Computed values

Formula  Space group  System  observed  Functional  Remark  Result
AgCF3O3S  R-3  isolated sheet, thickness of 2 layers  -  r2SCAN+D4  -  ionization energy 7.04 eV
L10 IrV  P4/mmm  -  -  BEEF-vdW  -  density of states within about 0.4 eV of the Fermi level 1.105 states/eV per atom
copper zinc tin sulfide (Cu2ZnSnS4)  P-42c  neutral native zinc interstitial, 32-atom supercell, elemental reference states  -  PBEsol+D3(BJ)  doubtful: it includes the strain energy of another functional's geometry  formation energy 1.51 eV
CoNi2Pd(11-20) surface  P-6m2  film thickness 6.4 Å  -  r2SCAN meta-GGA  -  net magnetic moment 0.93 μB/atom
Co2Y3(0001) surface  P-3m1  film thickness 11.6 Å  -  DFT-LDA  -  density of states within about 0.2 eV of the Fermi level 0.718 states/eV per atom
GeSe3Sn2(11-20) surface  P3m1  film thickness 4.1 Å  -  PET-OMAD-S (machine-learned potential)  -  surface energy 0.24 J/m2
GaNi4SbZr2  P-3m1  neutral antimony-site vacancy, 32-atom supercell, elemental reference states  -  DFT-LDA  doubtful: it includes the strain energy of another functional's geometry  formation energy 3.63 eV
Ge6NiY2(010) surface  Amm2  film thickness 7.9 Å  -  r2SCAN meta-GGA  doubtful  density of states within about 0.2 eV of the Fermi level 0.396 states/eV per atom
NbW3Se7Te  P3m1  I substituting for Se (site 4 of 7), 1 in 21  -  DFT-LDA  -  density of states within about 0.4 eV of the Fermi level 0.209 states/eV per atom
BrHOSr  P6_3mc  -  -  SevenNet-0 (machine-learned potential)  -  bulk modulus 32 GPa
ScRhPt2  P4/mmm  Mg substituting for Sc, 1 in 8  -  SOGGA11  -  density of states within about 0.4 eV of the Fermi level 0.836 states/eV per atom
Ca2RuZn3  R-3m  -  -  SG4  -  density of states within about 0.4 eV of the Fermi level 0.511 states/eV per atom
CsPdO6I  P312  (11-20) surface, 10.3 Å film  -  HSE06 hybrid DFT  -  electron affinity 5.04 eV
MgSc2Al9  P4/mmm  W substituting for Sc, 1 in 8  -  r2SCAN+SOC  -  density of states within about 0.4 eV of the Fermi level 0.375 states/eV per atom
Magnéli phase tetratitanium heptaoxide  -  vanadium-for-titanium substitution (site 4 of 4), 1/16 substitution  -  HSE06 hybrid DFT  doubtful: the cell isn't fully relaxed  density of states within about 0.4 eV of the Fermi level 0.009 states/eV per atom; net spin moment of the cell 9 μB; largest spin moment on one atom 2.183 μB
wurtzite ZnTe  P63mc  Be substituting for Zn, 1 in 18  ZnTe (P63mc): band gap = 2.3 eV (nanostructure, micro-photoluminescence of single nanowires at room temperature)  M08-SO  -  calculated widest gap near the Fermi level 4.151 eV; calculated gap between filled and empty levels 4.151 eV